Calculated properties

TiNbO4 (I-4m2) by DFT-PBEsol (remark: doubtful: it relaxed to a cell whose proportions differ from the given one's by over 8%) -> volume 12.1 Å³ per atom
KMg4Sb3 (R-3m) by WC -> volume 30.2 Å³ per atom
Pb$_{2}$SiGe$_{3}$ (Cm) by PET-OMat-S (machine-learned potential) -> volume 28.9 Å³ per atom
Ga$_{3}$Al$_{2}$P$_{4}$N (R3m) by MACE-MPA-0 (machine-learned potential) -> volume 19.0 Å³ per atom
La2Zn2GeIn (Amm2) by HSE12s -> volume 24.8 Å³ per atom
Ga$_{2}$BN$_{2}$Sb (Cm) by PET-OMat-S (machine-learned potential) -> volume 15.9 Å³ per atom
Zr5Cr (Cmmm) by PET-OMat-S (machine-learned potential) (remark: doubtful: it relaxed to a cell whose proportions differ from the given one's by over 8%) -> volume 21.3 Å³ per atom
NiPtSn$_{2}$ (P$\bar{3}$m1) by SevenNet-0 (machine-learned potential) -> volume 19.4 Å³ per atom
Hf3VN4 (Pmmm) by DFT-PBEsol -> volume 10.8 Å³ per atom
LaGe$_{2}$TaO$_{8}$ (I$\bar{4}$) by r2SCAN+D3(BJ)-ATM -> volume 11.2 Å³ per atom
La$_{3}$AsP (C2/m) by DFT-r2SCAN -> volume 33.2 Å³ per atom
CuPt-ordered GaAlAs$_{2}$ by LAK -> volume 24.4 Å³ per atom
YTaN$_{2}$ (P6$_{3}$/mmc) by r2SCAN+SOC -> volume 12.0 Å³ per atom
Cd$_{2}$Hg$_{3}$Te$_{5}$ (R3m), (0001) biaxial strain, ε = -3% by N12 -> volume 33.8 Å³ per atom
Al$_{5}$P$_{4}$As (Imm2) by DFT-PBEsol -> volume 20.9 Å³ per atom
rhombohedral trinickel carbide by DFT-PBEsol -> volume 9.5 Å³ per atom
orthorhombic OsB2 (Pmmn), +2% biaxial strain in the (001) plane by DFT-r2SCAN -> volume 9.4 Å³ per atom; vs measured: unstrained OsB2 (Pmmn): volume 9.18 Å³/atom (diffraction)
Sc$_{2}$InGaN$_{4}$ (P2/m), (001) biaxial strain, ε = +1.6% by PET-OMAD-S+D3(BJ) (machine-learned potential) -> volume 11.1 Å³ per atom
Hf$_{2}$MoAl$_{3}$ (R$\bar{3}$m) by DFT-PBEsol -> volume 17.2 Å³ per atom
chalcopyrite CGSe (I$\bar{4}$2d), (110) biaxial strain, ε = +0.75% by r2SCAN+D3(BJ) -> volume 21.7 Å³ per atom; vs measured: unstrained CuGaSe2 (I-42d): volume 21.76 Å³/atom (293 K, diffraction)
HfMoCu (P4/nmm) by DFT-PBEsol -> volume 15.8 Å³ per atom
Zn$_{4}$SSe$_{3}$ (R3m) by DFT-r2SCAN -> volume 21.9 Å³ per atom
CsCl-type PdIn, +1.6% uniaxial strain parallel to [110] by mBEEF -> volume 17.3 Å³ per atom
Ti$_{2}$MoAl$_{5}$ (Pmm2) by rev-vdW-DF2 -> volume 15.6 Å³ per atom